| Compound | Space group | Case | measured | Functional | Remark | Volume [A^3/atom] |
|---|---|---|---|---|---|---|
| Sn₂Si₅C₆Ge | R3m, No. 160 | under an applied pressure of 7.5 GPa | - | PBEsol | - | 13 |
| L12 CrPd3 | Pm-3m | - | - | HSE06 | doubtful | 15 |
| CaSn₂Te₃ | P3̄m1, No. 164 | +2% (0001) biaxial strain | - | BEEF-vdW | - | 35 |
| CaAt2 | P-3m1 | - | - | HSE06+D3 | - | 45 |
| ScInN2 | P3m1 | - | - | r2SCAN | - | 15 |
| C₁₁H₁₇NO₃ | P1, No. 1 | under an applied pressure of 2 GPa | C11H17NO3 (P1) at ambient pressure: volume = 8.79 Å³/atom (150 K, diffraction) | HSE06+D3(BJ) | - | 7 |
| Ba2GaO4 | I4/mmm | - | - | SevenNet-l3i5 (machine-learned potential) | - | 16 |
| Fe₂Co₃Pt₄ | C2/m, No. 12 | - | - | r2SCAN | - | 13 |
| Ba₄SnGe₃O₁₂ | P1, No. 1 | -2% (001) biaxial strain | - | PET-OMAD-S (machine-learned potential) | - | 17 |
| Ni3AgCu2Al2 | Pmmm | - | - | EAM (force field) | - | 14 |
| Zn₃Hg₅S₈ | Pm, No. 6 | - | - | Stillinger-Weber (force field) | - | 23 |
| Y₃In₄Al₂ | C2/m, No. 12 | - | - | HISS | - | 24 |
| Rb₂Cd₂SbBi | P4mm, No. 99 | - | - | r2SCAN | - | 35 |
| Ga₄Al₃N₃Sb₄ | R3m, No. 160 | - | - | r2SCAN | - | 21 |
| AlGaN₂ | P2₁/m, No. 11 | - | - | rev-vdW-DF2 | - | 14 |
| In₂Ga₂AlSb₅ | C222₁, No. 20 | - | - | PET-OMat-S+D3(BJ) (machine-learned potential) | - | 31 |
| Ba₂Pt₄GeSb₃ | P4̄m2, No. 115 | +0.8% (110) biaxial strain | - | PBEsol | - | 23 |
| Ag12CuAu | Cmmm | +0.5% uniaxial strain along [100] | - | r2SCAN | - | 17 |
| Nb₂Co₂In | P4/mbm, No. 127 | - | - | BEEF-vdW | - | 16 |
| CdSnSi₂O₆ | R3̄, No. 148 | - | - | rev-vdW-DF2 | - | 12 |
| CoPtAgAl₃ | I4/mmm, No. 139 | - | - | r2SCAN | - | 14 |
| Li2MgZrSeS3 | Pm | - | - | vdW-DF-cx | - | 19 |
| NdSCl | P4/nmm | - | - | SevenNet-0 (machine-learned potential) | - | 23 |
| Ru6CoCu | Pm-3 | - | - | r2SCAN | - | 13 |
| SrNiGe3 | I4mm | - | - | r2SCAN | - | 19 |
| Zn3Al3Si2TaO14 | P321 | - | - | r2SCAN | - | 11 |
| C₈H₁₄O₄ | P1, No. 1 | - | volume = 8.53 Å³/atom (296 K, diffraction) | PET-OMAD-S+D3(BJ) (machine-learned potential) | - | 8 |
| bismuth orthoniobate | C2/c, No. 15 | +1.5% (010) biaxial strain | unstrained BiNbO4 (P-1): volume = 13.55 Å³/atom (diffraction) | r2SCAN | - | 13 |
| Hg6S2SeTe3 | P3m1 | - | - | PBEsol | - | 31 |
| Rb₅RhTeO₂ | P4/mmm, No. 123 | - | - | r2SCAN | - | 34 |
| MoRh₈ | I4/mmm, No. 139 | -2% (001) biaxial strain | - | r2SCAN | - | 14 |
| Na₂SeS | P6₃mc, No. 186 | +1.6% (101̄0) biaxial strain | - | LDA | - | 22 |